DFT results

crystal & symmetry & theory & result & observed \\
\hline
strontium calcium selenide (Sr$_5$CaSe$_6$) & No. 12 & r²SCAN+rVV10 & effective electron mass at 2° to the [101] direction 0.39 m_e; m$_e$* perpendicular to that axis 0.40 m_e & - \\
orthorhombic LiO$_2$ & - & DFT-r2SCAN & electron m* (∥ c) 1.2 m_e; electron effective mass along a 24 m_e; electron effective mass along [010] 49 m_e & - \\
hexagonal Gd$_2$O$_3$ & - & DFT-r2SCAN & in-plane (ab) electron effective mass 2.4 m_e; electron m* (∥ c) 2.3 m_e & - \\
HgCdAsBr & No. 51 & r²SCAN+rVV10 & electron effective mass along [010] 0.13 m_e; electron effective mass along a 0.21 m_e; electron m* (∥ c) 0.29 m_e & - \\
CuGaTeSe & No. 9 & r²SCAN+rVV10 & electron m* (∥ c) 0.082 m_e; electron effective mass along [010] 0.093 m_e; m$_e$* (⊥ bc) 0.099 m_e & - \\
silver indium sulfide (AgIn$_5$S$_8$) & No. 111 & r²SCAN+rVV10 & in-plane (ab) electron effective mass 0.21 m_e; electron m* (∥ c) 0.22 m_e & AgIn5S8 (alloy, Fd-3m): electron mass = 0.2 m_e (fit to temperature-dependent Hall data) \\
Na$_4$WO$_2$N$_2$ & No. 2 & DFT-r2SCAN & effective electron mass at 13° to the [1−10] direction 0.57 m_e; effective electron mass at 12° to the [110] direction 0.63 m_e; conduction-band effective mass at 4° from the normal to the (001) plane 0.98 m_e & - \\
rubidium bismuth neptunium sulfide (Rb$_3$Bi$_2$NpS$_6$) & No. 12 & r²SCAN+rVV10 & effective electron mass at 2° to the a direction 0.55 m_e; electron effective mass along [010] 0.60 m_e; conduction-band effective mass at 2° from the normal to the (001) plane 9.7 m_e & - \\
Rb₃RuF₆ & P1̄ & DFT-r2SCAN & effective electron mass at 8° to the a direction 14 m_e; effective electron mass at 8° to the [01−1] direction 19 m_e & - \\
C8H24Cl2N4 & P21/c & r²SCAN+rVV10 & effective electron mass at 13° to the [101] direction 1.0 m_e; effective electron mass at 23° to the [10−1] direction 1.5 m_e; electron effective mass along [010] 3.0 m_e & - \\
C$_6$H$_4$Cl$_2$N$_2$O & No. 15 & r²SCAN+rVV10 & electron effective mass along [010] 2.8 m_e; electron mass 5° off the c-axis 25 m_e & - \\
C$_{14}$H$_{12}$Cl$_2$Te$_2$ & No. 15 & r²SCAN+rVV10 & electron m* (∥ c) 1.3 m_e; electron effective mass along [010] 5.2 m_e; m$_e$* (⊥ bc) 19 m_e & - \\
Ac$_3$NpP$_2$N$_8$ & No. 164 & DFT-r2SCAN & in-plane (ab) electron effective mass 2.4 m_e & - \\
Sc3GaS6 & Cmc21 & DFT-r2SCAN & electron effective mass along a 0.81 m_e; electron effective mass along [010] 1.4 m_e; electron m* (∥ c) 1.4 m_e & - \\
La2N2Te & C2/c & DFT-r2SCAN & electron m* (∥ c) 0.36 m_e; electron effective mass along [010] 0.51 m_e; m$_e$* (⊥ bc) 0.82 m_e & - \\
Bi$_3$SbO$_7$ & No. 20 & DFT-r2SCAN & electron m* (∥ c) 0.34 m_e; electron effective mass along [010] 0.68 m_e; electron effective mass along a 1.2 m_e & - \\
LiInPu2Cl8 & P2/m & r²SCAN+rVV10 & electron effective mass along [010] 38 m_e & - \\
barium scandium fluoride (BaScF$_5$) & No. 71 & DFT-r2SCAN & electron effective mass along a 1.6 m_e; electron effective mass along [010] 12 m_e & - \\
C$_{20}$H$_6$F$_{10}$N$_2$ & No. 2 & r²SCAN+rVV10 & electron effective mass at 26° from the normal to the bc plane 0.64 m_e; effective electron mass at 14° to the [1−10] direction 1.7 m_e; conduction-band effective mass at 14° from the normal to the (001) plane 12 m_e & - \\
Y2Te3 & P21/m & r²SCAN+rVV10 & electron effective mass along [010] 0.32 m_e; effective electron mass at 2° to the a direction 0.72 m_e; conduction-band effective mass at 2° from the normal to the (001) plane 5.1 m_e & - \\
Ba$_2$PrSbO$_6$ & No. 148 & DFT-r2SCAN & in-plane (ab) electron effective mass 0.51 m_e; electron m* (∥ c) 0.54 m_e & - \\
AgCuGa2Te2Se2 & C2 & r²SCAN+rVV10 & electron mass 5° off the c-axis 0.086 m_e; electron effective mass along [010] 0.089 m_e; electron effective mass at 5° from the normal to the bc plane 0.10 m_e & - \\
Li$_2$MnSiS$_4$ & No. 82 & DFT-r2SCAN & in-plane (ab) electron effective mass 3.3 m_e; electron m* (∥ c) 8.9 m_e & - \\
RbScSiSe$_4$ & No. 11 & r²SCAN+rVV10 & electron effective mass along [010] 0.65 m_e; effective electron mass at 8° to the a direction 1.4 m_e; conduction-band effective mass at 8° from the normal to the (001) plane 11 m_e & - \\